[r²SCAN+D3(BJ)] CdCl2-type CdBr2 [R-3m], sheet, 1 layer: calculated electronic band gap = 3.96 eV [measured: bulk CdBr2 (R-3m): optical gap 4.96 eV (lowest exciton absorption band)]
[rev-vdW-DF2] 2H-NbSe2, S-for-Se substitution (S_Se), 1 in every 16 substituted (remark: doubtful: the cells may differ in a second way, such as a distortion that only some of them made, so their differences needn't come from the stated change): average DOS within approximately ±0.4 eV of the Fermi level = 0.705 states/eV per atom
[BEEF-vdW] TaNbGe [Pnma]: average DOS within approximately ±0.4 eV of the Fermi level = 0.406 states/eV per atom
[GGA-PBEsol] In5Al3P3As5 [Pm], neutral As vacancy (site 4 of 5), 32-atom cell (remark: doubtful): net magnetic moment of the simulation cell (spin only) = 0.332 Bohr magnetons, largest local spin magnetic moment μ_spin = 0.030 Bohr magnetons
[HSE] ScFe2Al4 [I4/mmm]: average DOS within approximately ±0.4 eV of the Fermi level = 0.361 states/eV per atom, spin polarization P close to the Fermi level = -20.12 %, largest local spin magnetic moment μ_spin = 2.763 Bohr magnetons
[GGA-PBEsol] U3Si2C2 [I4/mmm], neutral U vacancy (V_U) (18-fold site), 35-atom supercell: largest displacement magnitude among host-lattice atoms = 0.278 Å
[PET-OMat-S (machine-learned potential)] Ga3AlP2As2 [Fmm2], neutral As vacancy (V_As), 32-atom host supercell, chemical potentials taken from the elemental phases: E_form = 3.09 eV
[DFT-LDA] CaPS3 [R-3], nanosheet, N = 4 layers: calculated E_g (direct) = 2.683 eV
[r²SCAN] Ti2Co3Al [P4/mmm], neutral Al vacancy, 24-atom cell: average outward breathing displacement of the defect's nearest neighbours = 0.009 Å, largest displacement magnitude among host-lattice atoms = 0.076 Å
[SCAN+rVV10] K3H2F [Immm]: m_h* (harmonic average over directions) = 1.801 m_0
[r²SCAN+D3(BJ)-ATM] MgZn3S2Te2 [Pm]: E_form = -0.83 eV per atom
[PET-OMat-S (machine-learned potential)] 211 MAX phase Ta2AlC(11-20) surface, thickness t = 7.7 Å: surface formation energy = 2.64 J m⁻²